Simulation summary

Crystal & Space group & Case & Theory & Remark & Result & experiment \\
\hline
TaNbGe2 & R-3m & - & DFT (PBEsol) & - & volume 17.5 Å³/atom & - \\
Nb2TiVS8 & Cm & +3% biaxial strain in the (001) plane & r2SCAN meta-GGA & - & density of states within about 0.4 eV of the Fermi level 0.373 states/eV per atom; spin polarisation near the Fermi level 40.35 %; largest spin moment on one atom 1.688 μB & - \\
HfWTa2Si4 & Pm & - & DFT (PBEsol) & - & volume 15.2 Å³/atom & - \\
MnNbBr6 & P-31m & - & rev-vdW-DF2 & - & magnetic moment 0.50 μB/atom & - \\
AuNi2Sn & Fm-3m & on the lattice of PdNi2Sn & LDA (VWN) & - & magnetic moment 0.00 μB/atom & - \\
Sn3Si2Ge5 & R3m & +1.6% uniaxial strain along [0001] & DFT (PBE) & - & mean transverse strain -0.289 % & - \\
V2MoN3 & Immm & - & DFT (PBE) & - & formation energy -0.65 eV/atom & - \\
NaPBr4 & Cmcm & on the lattice of NaBBr4 & PBE+D3(BJ) & - & electron effective mass 0.84 m_e & - \\
HfPtGe2 & Pmn2_1 & -1% biaxial strain in the (001) plane & DFT (PBE) & - & volume 18.1 Å³/atom & - \\
defect chalcopyrite ZnGa2Se4 & I-4 & - & DFT (PBE) & without LO-TO splitting & highest zone-center phonon 241 cm-1 & highest zone-centre phonon = 259 cm⁻¹ (room-temperature Raman) \\
4H-Ge & P6_3/mmc & -4.5% biaxial strain in the (0001) plane, other dimensions held & DFT (PBE) & without LO-TO splitting & highest zone-center phonon 313 cm-1 & unstrained Ge (diamond cubic, Fd-3m): highest zone-centre phonon = 300.5 cm⁻¹ (300 K, micro-Raman spectroscopy) \\
TiZr2NbN4 & Cmmm & - & DFT (PBEsol) & - & density 7.220 g/cm³; mean distance to the nearest neighbour 2.194 Å; lattice constant a 6.299 Å; lattice constant b 8.861 Å; lattice constant c 3.125 Å; mean distance from the Ti site to its 6 nearest neighbours 2.175 Å & - \\
ZrTaMn & Imma & -2% biaxial strain in the (010) plane & PET-OMAD-S (machine-learned potential) & - & volume 16.3 Å³/atom & - \\
NbWS2Se2 & P-6m2 & +3% uniaxial strain along [11-20], other dimensions held & PBE+D3(BJ) & - & mean distance to the nearest neighbour 2.498 Å; shortest distance from Nb to its first shell of neighbours 2.564 Å; longest distance from Nb to its first shell of neighbours 2.579 Å & - \\
PbCdSnTe4 & R3m & - & DFT (PBE) & doubtful: it includes the strain energy of another functional's geometry & formation energy -0.22 eV/atom & - \\
Ba2ZrTiO6 & Fm-3m & - & RPBE & doubtful: it includes the strain energy of another functional's geometry & formation energy -2.98 eV/atom & - \\
ScNbO4 & P-4m2 & - & HSE06 hybrid DFT & - & calculated smallest direct gap 3.549 eV & ScNbO4 (monoclinic wolframite-type, P2/c): band gap = 4.8 eV (powder, UV-vis diffuse reflectance) \\
Ca3TiCAs2 & P-6m2 & at 4 GPa & DFT (PBE) & not the ground state & change in volume -6.396 % & - \\
CsPbI3 & Pm-3m & on the lattice of CsPbBr3 & DFT (PBEsol) & - & mean distance to the nearest neighbour 3.177 Å; mean distance from the I site to its 2 nearest neighbours 2.934 Å & - \\
HfMoN2 & P-6m2 & - & PW91 & doubtful: it includes the strain energy of another functional's geometry & formation energy -0.91 eV/atom & - \\
BaSrF2Cl2 & R-3m & - & DFT (PBE) & - & volume 26.6 Å³/atom & - \\
SrSnO2 & P21/m & - & HSE06 hybrid DFT & - & calculated band gap 2.61 eV & - \\
B11 ZrAg & - & - & DFT-LDA & - & volume 18.8 Å³/atom & volume = 19.85 Å³/atom (diffraction) \\
Hf2ZrTi2N5 & Imm2 & +0.8% biaxial strain in the (100) plane & MACE-MPA-0 (machine-learned potential) & - & volume 11.2 Å³/atom & - \\
PbRhPAs & P3m1 & - & WC & - & density of states within about 0.2 eV of the Fermi level 0.475 states/eV per atom; mean Fermi velocity 6.096 10⁵ m/s & - \\
HfTiO4 & P2_1/m & - & DFT (PBE) & doubtful & hole mass (harmonic mean over directions) 1.827 m_e & - \\
AuCuSn2 & Pmma & +4.5% shear strain between [100] and [001] & DFT (PBEsol) & - & mean distance to the nearest neighbour 2.654 Å; shortest distance from Au to its first shell of neighbours 2.664 Å; longest distance from Au to its first shell of neighbours 2.968 Å & - \\
Li5TaO5 & C2/m & +1.6% uniaxial strain along [100] & DFT (PBE) & - & energy relative to the unstrained cell 0.925 meV/atom; uniaxial stress, positive in tension 2.204 GPa & - \\
Rb2SnF6 & P-3m1 & - & DFT (PBE) & - & volume 18.4 Å³/atom & - \\
Sb & - & 2D sheet & DFT (PBEsol) & doubtful & work function 3.77 eV & - \\
MnCl2 & - & 2D sheet, on the lattice of MgCl2 & HSE06 hybrid DFT & - & electron affinity 3.28 eV & - \\
NbMo & R-3m & - & r2SCAN meta-GGA & - & density of states within about 0.2 eV of the Fermi level 0.864 states/eV per atom; mean Fermi velocity 6.031 10⁵ m/s; energy relative to the P2/m structure 339.4 meV/atom & - \\